Calculated properties

Crystal	Space group	System	observed	Theory	Computed band-gap energy [eV]
CaPdAgSi2	I-4m2	(100) surface, 8.4 Å film	-	hybrid DFT (HSE06)	0.0
NbW4Mo	Amm2	(010) surface, 9.5 Å film	-	HSEsol	0.0
Ba2CdAs2	Ibam	-	-	MS-B86bl	1.0
CaMgNbN3	C2	-	-	DD-r²SCANH	2.5
NbCoAl	Pnma	-	-	hybrid DFT (HSE06)	0.0
InSiO₃	P-31m	(11-20) surface, 9.5 Å film	-	hybrid DFT (HSE06)	3.8
α-PbO2-type GeO2	Pbcn	-	GeO2 (rutile, P42/mnm): band gap 4.68 eV	DFT (LDA)	2.1
Y₃Cu₂	Cmmm	(100) surface, 6.6 Å film	-	hybrid DFT (HSE06)	0.0
Hg₂ZnSeTe₂	Cm	-	-	HSE03	0.3
Y6NiBr10	P-1	(010) surface, 8.1 Å film	-	hybrid DFT (HSE06)	1.2
W₃Pt	Pm-3n	-	-	DFT-PBEsol	0.0
NaTmS₂	R-3m	-	-	DFT-PBEsol	0.0
ordered InAs₀.₅Sb₀.₅	I-42d	-	InAs0.5Sb0.5 (alloy, zinc blende, F-43m): band gap 0.11 eV (film, 5 K, magneto-infrared transmission)	hybrid DFT (HSE06)	0.3
Sc6Ag5Sn	-	(001) film, about 7 Å thick ({110} on the underlying cubic axes)	-	v2-sregTM	0.0
Ba₂Zn₂SeS₃	Pm	-	-	hybrid DFT (HSE06)	3.3
MgZrSb	P4/nmm	(001) surface, 14.7 Å film	-	HSE12+SOC	0.0
MgIr₂Zn₆	-	film with its surfaces parallel to the (11-20) planes, about 7 Å thick ({10-10} on the underlying hexagonal axes), with Ag for the outermost Zn	-	HISS+SOC	0.0
CoNiSn₄	R-3m	-	-	hybrid DFT (HSE06)	0.0
HgP₂	P4₃2₁2	-	-	HISS	2.2
WCoPt	Imm2	-	-	hybrid DFT (HSE06)	0.0
HfMnIrRh	F-43m	(110) surface, 8.9 Å film	-	HISS	0.0
ordered In₀.₅Ga₀.₅P	Pmc2₁	(110) surface, 10.3 Å film	bulk In0.5Ga0.5P (alloy, F-43m): band gap 1.98 eV	HSE12s	2.1
Ca3PtGa3Sn2	P-62m	-	-	hybrid DFT (HSE06)	0.0
Na₂AgPO₄	I-42m	-	-	HSEsol	3.3